First-principles data

Within r²SCAN, from the optical spectrum, orthorhombic Lu3GeS2 (space group Immm) is found to have a free-carrier plasma energy of 4.43 eV.
Within DFT (r2SCAN), tetragonal Hf3Si2 (space group P4/mbm) is found to have a density of 10.95 g/cm³, an energy relative to the most stable decomposition products of -21 meV atom⁻¹, a cohesive energy per atom of 6.53 eV atom⁻¹ and a DOS at the Fermi level of 0.64 per eV per atom. Measurements on it find a density of 10.92 g/cm³ (U3Si2 type).
triclinic PtRb6Ge2S8 (space group P-1) was studied in rev-vdW-DF2, where its formation enthalpy equals -1.0 eV atom⁻¹.
tetragonal cadmium diarsenide (CdAs2) (space group I4122) (temperature: 900, bands: hse06, carriers: electrons, doping: 19) was studied in perturbation theory (r²SCAN), where its high-frequency dielectric constant used as input to AMSET equals 12.4.
tetragonal Ru2ScGe2 (space group I4/mmm) was studied in DFT (PBEsol), where its modulus of elasticity in shear equals 45 GPa and its elastic modulus equals 123 GPa.
orthorhombic Be2BaS3 (space group Cmcm) was studied in DFT (r2SCAN), where its formation enthalpy equals -1.6 eV atom⁻¹.
Within DFT (r2SCAN), cubic Os6La4O19 (space group I23) is found to have a volume of 13 Å³ per atom. Measurements on it find a volume of 12.78 Å³/atom (diffraction).
Within r²SCAN+rVV10, orthorhombic BeZn2Se3 (space group Imm2) is found to have a formation enthalpy of -0.9 eV atom⁻¹.
Within r²SCAN with independent particles and HSE06's gap, where absorption reaches 1 per μm, orthorhombic IrYSeS2 (space group Pnma) (gap: HSE06, wavelength: 800, thickness: 500) (remark: by direct transitions alone, 0.19 eV above the indirect gap) is found to have an absorption onset (α = 1 μm⁻¹) of 2.01 eV.
Zr6Al2N (space group Fm-3m) was studied in DFT (r2SCAN) (remark: the magnetic order is undecided), where its magnetic moment equals 0.1 Bohr magnetons per atom.
Within r²SCAN+rVV10, orthorhombic Cd2HgSeS2 (space group Imm2) is found to have a density of 5.98 g/cm³ and an energy relative to the most stable decomposition products of 32 meV atom⁻¹.
Within DFT (r2SCAN), tetragonal perovskite PTO is found to have a magnetic moment of 0.0 Bohr magnetons per atom.
LiBi3S5 (space group P-1) was studied in r²SCAN+rVV10, where its modulus of elasticity in shear equals 22 GPa and its elastic modulus equals 55 GPa.
Within hybrid DFT (HSE06), TaBO4 (space group I41/amd) (temperature: 300) is found to have a BTE-calculated κ_latt in the direction of easiest heat flow at room temperature (DFT-HSE06) of 55.82 W/(m·K), an orientation-averaged phonon thermal conductivity at room temperature excluding phonon-isotope scattering (BTE with the HSE06 hybrid functional) of 48.58 W/(m·K), a 4-phonon scattering normalised by total scattering for heat-transporting modes at room temperature (phonon Boltzmann equation, HSE06 hybrid DFT) of 2.4 %, a phonon mean free path at 50% cumulative lattice thermal conductivity at room temperature (BTE, HSE06) of 198.6 nm, a BTE-calculated a-axis lattice thermal conductivity κL at room temperature at the HSE06 level of 44.70 W/(m·K) and a HSE06 phonon thermal conductivity in the b direction at room temperature from Boltzmann transport theory of 44.70 W/(m·K).
monoclinic vanadium(V) oxide (V2O5) (space group Cc) was studied in r²SCAN+rVV10, where its magnetic moment equals 0.0 Bohr magnetons per atom.
Within DFT (r2SCAN), rhombohedral GaBe8Rh (space group R-3m) is found to have a magnetic moment of 0.0 Bohr magnetons per atom.
Within HSE06, on the structure from r²SCAN+U, of the electrons alone, at long wavelengths, rhombohedral Ti8O13 (space group R-3) is found to have a linear birefringence of 0.047 and a refractive index of 2.307.
Within DFT (r2SCAN), the (1 1 0) surface plane of tetragonal Cd3Ag (space group I4/mmm) is found to have a WF of 4.2 eV.
Within DFT (PBEsol), hexagonal hafnium mononitride (HfN) (space group P63/mmc) (wavelength: 633, thickness: 10) is found to have a smallest eigenvalue of the plasma frequency tensor of 3.81 eV, a middle principal plasma frequency normalised by the highest of 0.72, an energy width ΔE of the transparent range above the lowest plasmon resonance of 0.00 eV, an optical reflectivity at a wavelength of 633 nm of 80 %, a quasi-static Q_LSPR (−ε1/ε2) at 633 nm of 1.59 and a CIE 1976 lightness (L*) of 90.
triclinic hafnium pyrophosphate (HfP2O7) (space group P-1) was studied in PBE0, where its volume equals 14 Å³ per atom.
Within HSE06 with spin-orbit coupling, monoclinic arsenic selenide (As2Se3) (space group C2/m) is found to have an E_inv (HSE06, negative for inverted bands) of 1.17 eV and a HSE06+SOC band gap of 0.92 eV.
Within DD-r²SCANH with spin-orbit coupling, cubic SnRhZrLi (space group F-43m) is found to have a DD-r²SCANH direct–fundamental gap difference Eg,dir − Eg of 0.53 eV.
Within r²SCAN+rVV10, tetragonal Sn4IrLi (space group I4/mcm) is found to have a maximum plasma frequency over all directions of 3.61 eV and a plasma frequency spread Δωp (max − min) of 1.75 eV.
Within r²SCAN+rVV10, the (10-10) surface of Ba3MgTe2S3 (space group P63/mcm) is found to have a surface energy σ of 0.4 J/m2.
ScInS2 (space group R-3m) was studied in DFT (r2SCAN), where its formation enthalpy equals -1.5 eV atom⁻¹.
Within DFT (r2SCAN), tetragonal Sn4RuK4 (space group P4/mcc) is found to have a formation enthalpy of -0.2 eV atom⁻¹.
Within Boltzmann equation in r²SCAN, chalcopyrite beryllium silicon nitride (temperature: 300) is found to have a r2SCAN direction-averaged lattice thermal conductivity κL at room temperature of 179.0 W/(m·K), a 300 K lattice thermal conductivity (LTC) in the lowest-κ direction from r2SCAN Boltzmann transport calculations of 166.31 W/(m·K), a ratio of maximum to minimum directional lattice thermal conductivity at room temperature from the Boltzmann transport equation with the r2SCAN functional of 1.23, a r2SCAN Boltzmann-equation mean phonon linewidth relative to frequency at room temperature of 0.10 % and a fraction of the phonon thermal conductivity carried by interband tunneling at room temperature (r2SCAN BTE) of 0.00 %.
orthorhombic ReHf2H (space group Immm) was studied in rev-vdW-DF2, where its formation enthalpy equals -0.1 eV atom⁻¹.
Within DFT (r2SCAN), monoclinic IrRhLa2O6 (space group C2/m) is found to have a formation enthalpy of -2.3 eV atom⁻¹.
cubic Ga3MgK2F12 (space group Pn-3m) was studied in r²SCAN, from the Fermi surface, where its average Drude plasma frequency equals 2.43 eV.
Within DFT-LDA, SrGaSn (space group P-6m2) is found to have a density of 5.74 g/cm³, an energy relative to the most stable decomposition products of 18 meV atom⁻¹ and a DOS at the Fermi level of 0.29 per eV per atom.
Within hybrid DFT (HSE06), triclinic GeSiB2As4O13 (space group P1) is found to have a volume of 18 Å³ per atom.